First-principles data

HfTeS2 (space group P2_1/m), neutral hafnium vacancy, 32-atom cell
functional: PBE+D3(BJ)
remark: doubtful
D(E) averaged from about 0.4 eV below to about 0.4 eV above EF: 0.260 states/eV per atom

Mg4CdS5 (space group I-4m2)
functional: DFT-PBE
remark: doubtful: it includes the strain energy of another functional's geometry
E_f: -1.2 eV/atom

CrFeNiCu (space group P4mm)
functional: DFT-PBEsol
D(E) averaged from about 0.2 eV below to about 0.2 eV above EF: 1.014 states/eV per atom
average Fermi velocity: 2.579 10⁵ m/s
spin polarisation in the vicinity of the Fermi level: -21.12 %
highest spin magnetic moment among all atomic sites: 2.333 μB

YLuO3 (space group C2/m)
functional: vdW-DF-C09
hole conductivity effective mass (directional harmonic mean): 0.890 m0

V5CrSi2 (space group P-4m2)
functional: DFT-r2SCAN
E_f: -0.5 eV/atom

InGa3As2Sb2 (space group Pm), neutral arsenic vacancy (next to 3 Ga and 1 In), 32-atom cell, from the pure elements
functional: PBE+D3(BJ)
remark: doubtful: it includes the strain energy of another functional's geometry
formation enthalpy: 1.8 eV

YSeH(11-20) surface (space group P-6m2), 7.6 Å film
functional: PW91
E_surf: 1.0 J m-2

SnSiGe2(11-20) surface (space group R3m), 6.3 Å film, hydrogen-capped
functional: DFT-PBE
CBM depth below vacuum: 3.5 eV

MoSSe (space group Cm), sheet, 1 layer
functional: vdW-DF
remark: doubtful: it includes the strain energy of another functional's geometry
E_f: -0.7 eV/atom

SnSiO4 (space group I4_1md)
functional: DFT-PBEsol
E_f: -2.2 eV/atom

Mg2Zn2SSe3 (space group P3m1), substitutional aluminum on the zinc site (next to 4 Se), 12.5% Al
functional: DFT (LDA)
theoretical widest DOS gap near the Fermi level EF: 1.615 eV
theoretical HOMO-LUMO gap: 0.000 eV

HfTiO4 (space group Pmn21), (100) surface, 3.9 Å film
functional: DFT-PBEsol
average nearest-neighbour interatomic distance: 1.838 Å
vertical distance between the film's topmost and bottommost nuclei: 2.456 Å
minimum distance between any two atoms: 1.807 Å

ZrNiAl(10-10) surface (space group P-62m), 5.9 Å film
functional: DFT-PBEsol
E_surf: 2.3 J m-2

InGaAlN3(11-20) surface (space group P3m1), 8.2 Å film
functional: PBE+D3
CBM depth below vacuum: 4.4 eV

AgGaSeS (space group I2_12_12_1)
functional: DFT-PBEsol
theoretical band gap: 0.6 eV
experiment: AgGaSeS (alloy, I-42d): band gap 2.33 eV (nanostructure, UV-vis absorption edge extrapolation)

MgZnO2 (space group R-3m)
functional: DFT-PBE
volume per atom: 10 Å³ per atom

TiTaC (space group R3m), (11-20) surface, 4.6 Å film
functional: PET-OMat-S (machine-learned potential)
E_surf: 3.0 J m-2

elemental bismuth-I(0001) surface, 15.3 Å film
functional: DFT-PBEsol
work function Φ: 4.1 eV
experiment: Bi (A7, R-3m): work function 4.36 eV (photoelectric)

metallic silver(11-20) surface (space group R-3m), 4.3 Å film
functional: WC
remark: doubtful: it includes the strain energy of another functional's geometry
E_surf: 1.2 J m-2
experiment: Ag (Fm-3m): mean surface energy 1.086 J/m²

MoWTe4 (space group P-6m2)
functional: HSE06@PBE
remark: doubtful: the step to a band edge, which was taken from another method's bands, may not hold here
theoretical widest DOS gap near the Fermi level EF: 1.149 eV
theoretical HOMO-LUMO gap: 1.149 eV

hcp elemental cadmium(0001) surface (space group P6_3/mmc), 10.6 Å film
functional: DFT-PBE
E_surf: 0.2 J m-2
experiment: Cd (phase not stated): mean surface energy 0.675 J/m² (563 to 573 K)

ZrTi2TaSi8 (space group Pmm2), substitutional antimony on the silicon site (site 4 of 8), 3.12% Sb
functional: DFT-r2SCAN
a-axis length: 3.590 Å
unit-cell parameter b: 3.619 Å
unit-cell parameter c: 14.05 Å
mean dopant–neighbour distance over the 8 closest atoms: 2.717 Å
volumetric strain based on volume per atom: 1.659 %

HfSnSi2O8 (space group I-4m2), neutral Sn-on-Si antisite (site 2 of 2), 36-atom cell
functional: HSE06@PBE
theoretical widest DOS gap near the Fermi level EF: 4.090 eV
theoretical HOMO-LUMO gap: 4.090 eV

Ga2AlPAs2 (space group Pm), Be substituting for Al (next to 3 As and 1 P), 1 in 4
functional: SCAN
theoretical widest DOS gap near the Fermi level EF: 1.513 eV
theoretical HOMO-LUMO gap: 0.000 eV

WMoSi4(010) surface (space group P2_1/m), 4.5 Å film
functional: DFT-PBE
D(E) averaged from about 0.2 eV below to about 0.2 eV above EF: 0.630 states/eV per atom

Sn2GeSi(11-20) surface (space group R3m), 8.4 Å film, hydrogen-capped
functional: PBE+D3(BJ)
remark: doubtful: it includes the strain energy of another functional's geometry
E_surf with the bulk solid and H2 molecules as reference states: 0.277 J m-2

Li2Zn2AsP (space group P-4m2)
functional: RPBE
volume per atom: 17 Å³ per atom

rock-salt silver monobromide, neutral bromine vacancy, 32-atom cell
functional: DFT-PBEsol
average outward breathing displacement of the defect's nearest neighbours: -0.843 Å
maximum host-atom displacement Δr_max: 0.843 Å

MnCo(110) surface (space group Pm-3m), 9.9 Å film
functional: DFT-PBEsol
D(E) averaged from about 0.2 eV below to about 0.2 eV above EF: 1.191 states/eV per atom
spin polarisation in the vicinity of the Fermi level: 43.52 %
highest spin magnetic moment among all atomic sites: 3.055 μB

RuCo2PtAl4 (space group Cmmm), neutral aluminum antisite on the platinum site, under -1.5% of biaxial strain in the (001) plane ({100} on the underlying tetragonal axes), 32-atom cell
functional: DFT-PBEsol
D(E) averaged from about 0.4 eV below to about 0.4 eV above EF: 0.402 states/eV per atom

rock-salt zirconium(III) nitride(001) surface, 4.6 Å film
functional: RPBE
E_surf: 1.3 J m-2

PbSnS2(100) surface (space group C2/m), 8.2 Å film
functional: DFT-HSE06
theoretical Eg (direct): 1.568 eV